DFT (LDA) gives orthorhombic O$_{8}$SiZr$_{3}$ (Pmm2) an E$_{f}$ of -3.5 eV/atom.

AM05 predicts that rhombohedral PdTi (R-3m) has an E$_{f}$ of -0.4 eV/atom.

MACE-MPA-0 (machine-learned potential) predicts that tetragonal GeO$_{2}$ has an E$_{f}$ of -1.8 eV/atom. As measured, it has a formation enthalpy of -580.1 kJ/mol, or -2.004 eV/atom (298.15 K).

DFT-PBE predicts that AuBiV2O6 (Pmm2) (remark: doubtful: it includes the strain energy of another functional's geometry) has an E$_{f}$ of -1.6 eV/atom.

PET-OMat-S (machine-learned potential) predicts that monoclinic CoGeNi$_{3}$Si$_{3}$ (Pm) has an E$_{f}$ of -0.4 eV/atom.

PET-OMat-S (machine-learned potential) gives PbVNAs (P3m1) an E$_{f}$ of -0.1 eV/atom.

DFT-PBE predicts that tetragonal HfO$_{4}$Ti (I-4m2) has an E$_{f}$ of -3.3 eV/atom. Experiment gives HfO4Ti (orthorhombic alpha-PbO2 type, disordered, Pbcn) a formation enthalpy of -2034 kJ/mol (powder, 298 K, oxide-melt solution calorimetry with tabulated oxide enthalpies).

PET-OMat-S (machine-learned potential) gives cubic Co$_{7}$Ge$_{6}$Hf$_{4}$ (Im-3m) an E$_{f}$ of -0.6 eV/atom.

DFT-r2SCAN predicts that TiSiC2 (R3m) (remark: doubtful: it includes the strain energy of another functional's geometry) has an E$_{f}$ of -0.2 eV/atom.

rev-vdW-DF2 gives rhombohedral C$_{3}$GeSn$_{4}$ (R3m) an E$_{f}$ of 0.7 eV/atom.

PET-MAD-S 1.6 (machine-learned potential) predicts that CaGa2 (R-3m) has an E$_{f}$ of -0.4 eV/atom. In the lab, CaGa2 (P63/mmc) shows a formation enthalpy of -116 kJ/mol, or -0.402 eV per atom (give or take 0.05, at 298 K, by liquid-gallium solution calorimetry).

PET-OMAD-S (machine-learned potential) gives trigonal GeS$_{3}$Sn$_{2}$ (P-3m1) an E$_{f}$ of -0.4 eV/atom.

DFT-PBEsol predicts that HfW2O6 (C2) has an E$_{f}$ of -2.2 eV/atom.

DFT-PBE gives ZrPbH3 (Cmcm) an E$_{f}$ of -0.1 eV/atom.

DFT-PBE gives tetragonal Ba$_{2}$HfMnO$_{6}$ (P4/mmm) (remark: not the ground state) an E$_{f}$ of -2.7 eV/atom.

SevenNet-l3i5 (machine-learned potential) gives rhombohedral Al$_{3}$AsInSb$_{3}$ (R3m) an E$_{f}$ of -0.2 eV/atom.